Calculated properties

Task: estimate the r2SCAN+rVV10 result for the (11-20) surface plane of Ac1 Cs1 S2 (R-3m) (4.4-Å-thick slab).
Answer: calculated direct gap E_g,dir 3.001 eV

Task: estimate the hybrid DFT (HSE06) result for the (11-20) surface of In5N2As2Sb (R3m) (6.0 Å film).
Answer: calculated direct gap E_g,dir 0.894 eV

Task: estimate the hybrid DFT (HSE06) result for InGa4PAs4 (Imm2).
Answer: calculated direct gap E_g,dir 1.290 eV

Task: estimate the HISS result for the (100) surface plane of Cl4 Cs2 O2 Os1 (I4/mmm) (10.8-Å-thick slab).
Answer: calculated direct gap E_g,dir 3.857 eV

Q: What does hybrid DFT (HSE06) give for Pb3 S2 Se4 Sn3 (P-3m1)?
A: The calculated direct gap E_g,dir is 0.182 eV.

Q: What does r2SCAN+D3(BJ)-ATM give for the (100) surface plane of F2 Ra2 Te1 (I4/mmm) (8.9-Å-thick slab)?
A: The calculated direct gap E_g,dir is 0.688 eV.

Task: estimate the HSEsol result for a (001) film of Ca2CdO3 (about 10 Å thick ({110} on the underlying cubic axes), with Mg for the outermost Ca).
Answer: calculated direct gap E_g,dir 2.322 eV

Q: What does hybrid DFT (HSE06) give for the (010) surface of Cd2ZnS2Te (Imm2) (8.4 Å film)?
A: The calculated direct gap E_g,dir is 1.752 eV.

Q: What does EV93 give for Cd1 Pb2 S1 Te2 (P-3m1)?
A: The calculated direct gap E_g,dir is 1.177 eV.

Task: estimate the hybrid DFT (HSE06) result for Sn2 Sr1 Te3 (Pmc2_1).
Answer: calculated direct gap E_g,dir 0.895 eV

Q: What does hybrid DFT (HSE06) give for the (11-20) surface plane of Ca1 F1 N1 Sr1 (R3m) (7.2-Å-thick slab)?
A: The calculated direct gap E_g,dir is 1.426 eV.

Q: What does HSE06+D3 give for a 2D sheet of Br1 I2 La1 (Cmcm) (thickness 1 layer)?
A: The calculated direct gap E_g,dir is 3.581 eV.

Q: What does hybrid DFT (HSE06) give for the (311) surface plane of Mg2 Si1 (Fm-3m) (22.9-Å-thick slab)?
A: The calculated direct gap E_g,dir is 0.457 eV.
Experiment gives bulk Mg2 Si1 (Fm-3m) a smallest direct gap of 2.17 eV (roughly, at 77 K, by reflectivity).

Task: estimate the hybrid DFT (HSE06) result for the (001) surface plane of F6 Ga1 Nb1 (Fm-3m) (13.4-Å-thick slab).
Answer: calculated direct gap E_g,dir 3.800 eV

Q: What does r2SCAN+D3(BJ) give for a 2D sheet of As1 P1 (P2/m) (2L)?
A: The calculated direct gap E_g,dir is 1.352 eV.
In the lab, bulk As1 P1 (alloy, Cmce) shows a band gap of 0.23 eV (FTIR absorption).

Task: estimate the DFT (PBEsol) result for the (100) surface of CoVS3 (P21/m) (11.6 Å film) (remark: doubtful: the gap is so narrow that the bands may be crossed or inverted).
Answer: calculated direct gap E_g,dir 0.051 eV

Task: estimate the r2SCAN+D3(BJ) result for a sheet of ZrSnS2Se2 (Cm) (2 layers) (remark: doubtful: the gap is so narrow that the bands may be crossed or inverted).
Answer: calculated direct gap E_g,dir 0.681 eV

Q: What does r2SCAN+rVV10 give for a 2D sheet of Ga1 In3 Se4 (Cm) (2L)?
A: The calculated direct gap E_g,dir is 1.506 eV.

Task: estimate the HSE06+D3 result for a sheet of ReSTe (P-1) (1 layer).
Answer: calculated direct gap E_g,dir 1.681 eV

Q: What does BEEF-vdW give for K2 Na1 Nb1 O4 (I-4)?
A: The calculated direct gap E_g,dir is 4.160 eV.

Q: What does HISS give for Ag1 Ga1 Mg2 Se4 (I-42m)?
A: The calculated direct gap E_g,dir is 2.922 eV.

Q: What does hybrid DFT (HSE06) give for the (100) surface of Ag3PTe4 (Pmn21) (17.3 Å film)?
A: The calculated direct gap E_g,dir is 1.307 eV.

Q: What does HISS give for a sheet of Zr3Ti2S10 (C2/m) (2 layers)?
A: The calculated direct gap E_g,dir is 1.797 eV and the harmonic mean of the directional hole effective masses is 0.281 m_e.

Task: estimate the r2SCAN+D3(BJ)-ATM+SOC result for the (110) surface plane of Cs2 F6 Ti1 (Fm-3m) (6.4-Å-thick slab).
Answer: calculated direct gap E_g,dir 5.647 eV

Task: estimate the DFT (r2SCAN) result for Cu2 S3 Si1 Te1 Zn1 (Cm).
Answer: calculated direct gap E_g,dir 1.221 eV

Q: What does DFT (r2SCAN) give for Sr3SeTe2 (Immm)?
A: The calculated direct gap E_g,dir is 2.716 eV.

Task: estimate the DFT (r2SCAN) result for the (001) surface of LaSbO4 (I41/a) (11.6 Å film).
Answer: calculated direct gap E_g,dir 3.390 eV

Q: What does DFT (PBEsol) give for the (11-20) surface plane of As2 Cd2 Ra1 (P-3m1) (9.1-Å-thick slab)?
A: The calculated direct gap E_g,dir is 0.327 eV.

Q: What does HISS give for the (11-20) surface of In3GaTe4 (R-3m) (4.3 Å film)?
A: The calculated direct gap E_g,dir is 1.200 eV.

Task: estimate the TASK result for a 2D sheet of H2 S2 Se1 Th2 (R-3m) (2L).
Answer: calculated direct gap E_g,dir 3.744 eV

Q: What does hybrid DFT (HSE06) give for the (100) surface plane of Ag3 As1 S4 (Pmn2_1) (15.5-Å-thick slab)?
A: The calculated direct gap E_g,dir is 2.170 eV.

Q: What does evGW0@r2SCAN give for a 2D sheet of S3 Sc2 (P-3m1) (3L)?
A: The calculated direct gap E_g,dir is 4.355 eV.
Experiment gives bulk S3 Sc2 (Fddd) a band gap of 2.8 eV.